{"compound": "anatase titanium dioxide", "space_group": "I4_1/amd", "system": "under biaxial strain of -2% in the (100) plane", "method": "PBEsol", "strain energy E_s [meV atom⁻¹]": 9.631, "mean in-plane stress (negative in compression) [GPa]": -6.851}
{"compound": "beta-lithium aluminide", "system": "under biaxial strain of +1.5% in the (110) plane", "method": "r2SCAN", "cell volume per atom [Å^3/atom]": 16.4}
{"compound": "MgLaScCd", "space_group": "F-43m", "method": "PBEsol", "enthalpy of formation [eV per atom]": -0.16}
{"compound": "Hf6Nb2MoIn3", "space_group": "Cmmm", "method": "r2SCAN", "lowest optical-branch frequency at the BZ center (negative for an imaginary mode) [cm-1]": 58.43}
{"compound": "CaCdGe", "space_group": "P4/nmm", "method": "HSE06", "cell volume per atom [Å^3/atom]": 24.0}
{"compound": "wurtzite zinc telluride", "space_group": "P6_3mc", "system": "under biaxial strain of -0.75% in the (10-10) plane", "expt.": "ZnTe (P63mc): band gap 2.3 eV (nanostructure, micro-photoluminescence of single nanowires at room temperature)", "method": "LDA+SOC", "theoretical energy gap [eV]": 0.74}
{"compound": "Co3Si", "space_group": "Pm-3m", "system": "(111) plane strained biaxially by +1.5%, remaining dimensions unchanged", "method": "LDA (VWN)", "density of electronic states g(E) within roughly 0.2 eV on either side of the Fermi level [states/eV per atom]": 1.759, "mean carrier speed at the Fermi energy [10⁵ m/s]": 1.432, "spin polarisation of the electronic states near the Fermi level [%]": -47.33, "largest on-site spin moment [μB]": 0.869}
{"compound": "Li2AuCu3", "space_group": "P4/mmm", "system": "using the Pd2AuCu3 cell parameters", "method": "PBEsol", "density of electronic states g(E) within roughly 0.2 eV on either side of the Fermi level [states/eV per atom]": 0.315}
{"compound": "L12 TiIr3", "space_group": "Pm-3m", "system": "-1% biaxial strain in the (111) plane", "expt.": "unstrained TiIr3 (Pm-3m): volume 14.21 Å³/atom (diffraction)", "method": "PBEsol", "cell volume per atom [Å^3/atom]": 13.9}
{"compound": "YIn2SbTe6", "space_group": "Pm", "method": "LDA", "enthalpy of formation [eV per atom]": -0.50}
{"compound": "Al5C3N", "space_group": "P6_3mc", "expt.": "Al5C3N (alloy, P63/mmc): band gap 2.2 eV", "method": "evGW0@r²SCAN", "theoretical energy gap [eV]": 1.69}
{"compound": "silica", "space_group": "Pnma", "expt.": "SiO2 (P3221): volume 12.55 Å³/atom (diffraction)", "method": "r2SCAN", "cell volume per atom [Å^3/atom]": 8.4}
{"compound": "Ta4Ti2C3", "space_group": "P31m", "method": "r2SCAN", "cell volume per atom [Å^3/atom]": 13.5}
{"compound": "Na4BaAs2", "space_group": "R-3m", "method": "WC", "theoretical energy gap [eV]": 0.55}
{"compound": "ScPt2Sn", "space_group": "P4/mmm", "method": "HSE06", "enthalpy of formation [eV per atom]": -0.98}
{"compound": "InGaS2", "space_group": "P2_1/m", "system": "under biaxial strain of +1.6% in the (010) plane", "method": "HSE06", "theoretical direct band gap [eV]": 2.036, "strain energy E_s [meV atom⁻¹]": 1.372, "mean in-plane stress (negative in compression) [GPa]": 0.442}
{"compound": "Cd2PtAg", "space_group": "P4/mmm", "method": "LAK", "density of electronic states g(E) within roughly 0.2 eV on either side of the Fermi level [states/eV per atom]": 0.317}
{"compound": "Nb2WAl", "space_group": "P4/mmm", "method": "rMS-RPBEl", "density of electronic states g(E) within roughly 0.4 eV on either side of the Fermi level [states/eV per atom]": 0.713}
{"compound": "chalcopyrite zinc tin nitride", "space_group": "I-42d", "system": "under biaxial strain of +0.5% in the (001) plane", "method": "r2SCAN", "lowest optical-branch frequency at the BZ center (negative for an imaginary mode) [cm-1]": 142.4}
{"compound": "MnPt8", "space_group": "I4/mmm", "method": "r2SCAN", "theoretical energy gap [eV]": 0.00}
{"compound": "HfZrV10", "space_group": "C2/m", "system": "-1.6% biaxial strain in the (001) plane", "method": "r2SCAN", "density of electronic states g(E) within roughly 0.4 eV on either side of the Fermi level [states/eV per atom]": 1.564, "strain energy E_s [meV atom⁻¹]": 3.349, "mean in-plane stress (negative in compression) [GPa]": -2.125}
{"compound": "SiGe3N4O2", "space_group": "P1", "method": "r2SCAN", "enthalpy of formation [eV per atom]": -0.95}
{"compound": "Ge2Si", "space_group": "P3m1", "method": "MS0", "cell volume per atom [Å^3/atom]": 21.6}
{"compound": "Ca2CdP2", "space_group": "P3m1", "method": "r2SCAN", "remark": "without LO-TO splitting", "highest optical phonon frequency at Γ [cm-1]": 316}
{"compound": "MgCaO2", "space_group": "R-3m", "system": "under biaxial strain of -2.4% in the (0001) plane", "method": "PBEsol", "lowest optical-branch frequency at the BZ center (negative for an imaginary mode) [cm-1]": 219.7, "mean clamped-ion dielectric constant": 3.681, "direction-averaged n(0)": 1.919, "optical anisotropy Δn (n_e − n_o)": 0.013}
{"compound": "Cr2MoRu", "space_group": "R-3m", "system": "using the Cr2MoFe cell parameters", "method": "PBEsol", "average nearest-neighbor distance [angstrom]": 2.494, "mean distance between the ruthenium site and the 8 closest atoms [angstrom]": 2.509}
{"compound": "aluminum nitride", "space_group": "P4_2/mnm", "expt.": "AlN (P63mc): formation enthalpy -322 kJ/mol", "method": "r2SCAN", "enthalpy of formation [eV per atom]": -1.60}
{"compound": "Mg2HgSTe2", "space_group": "Imm2", "method": "PBEsol", "lowest optical-branch frequency at the BZ center (negative for an imaginary mode) [cm-1]": 24.43}
{"compound": "cotunnite-type CaH2", "space_group": "Pnma", "method": "PET-OMAD-S (machine-learned potential)", "remark": "without LO-TO splitting", "highest optical phonon frequency at Γ [cm-1]": 1130}
{"compound": "K2NaIrH6", "space_group": "Fm-3m", "system": "under biaxial strain of +1.6% in the (110) plane", "method": "r2SCAN", "cell volume per atom [Å^3/atom]": 13.2}
{"compound": "WMoO6", "space_group": "R3m", "system": "+1% uniaxial strain along [0001]", "method": "HSE06", "remark": "without LO-TO splitting", "highest optical phonon frequency at Γ [cm-1]": 1089}
{"compound": "yttrium niobate", "space_group": "P2/c", "expt.": "YNbO4 (monoclinic fergusonite, C2/c): band gap 4.56 eV (powder, 300 K, diffuse reflectance)", "method": "DD-r²SCANH", "theoretical energy gap [eV]": 5.62}